DFT results

- InAg in No. 164, ε$_{biax}$ = +2% in the (0001) plane: PET-OMat-S (machine-learned potential) cell volume per atom 22.3 Å^3/atom
- Cd$_{3}$B$_{2}$Ge$_{3}$C$_{2}$ in No. 187, pressure: 4.5 GPa: SevenNet-l3i5 (machine-learned potential) cell volume per atom 15.0 Å^3/atom
- CuInAsCl in I212121, +1.2% biaxial strain in the (001) plane: DFT-PBEsol cell volume per atom 24.2 Å^3/atom
- Mg2InAl3O8 in Cm: DFT-PBEsol cell volume per atom 10.5 Å^3/atom
- manganese monosulfide in No. 119, ε$_{biax}$ = -2% in the (001) plane: PET-OMat-S (machine-learned potential) cell volume per atom 22.3 Å^3/atom; vs lab value: unstrained MnS (F-43m): volume 21.95 Å³/atom (diffraction)
- FeCrMnO$_{4}$ in No. 74: PBE+U cell volume per atom 11.4 Å^3/atom
- ordered Sr$_{0.5}$Ca$_{0.5}$TiO$_{3}$ in No. 121, pressure: 12 GPa: vdW-DF cell volume per atom 11.4 Å^3/atom
- Sc2GaN3 in Immm: PET-OMat-S+D3(BJ) (machine-learned potential) cell volume per atom 10.7 Å^3/atom
- Ge2SiN4 in Pm, +3% biaxial strain in the (001) plane: SevenNet-l3i5+D3(BJ) (machine-learned potential) cell volume per atom 12.2 Å^3/atom
- Zn$_{2}$Ni$_{7}$CoLa$_{2}$ in No. 187: PET-OMat-S (machine-learned potential) cell volume per atom 14.8 Å^3/atom
- CsLi3S2 in P-3m1, +1% biaxial strain in the (0001) plane: PET-OMAD-S (machine-learned potential) cell volume per atom 31.3 Å^3/atom
- ordered Na$_{0.5}$Li$_{0.5}$TaO$_{3}$ in No. 65: TPSS cell volume per atom 11.8 Å^3/atom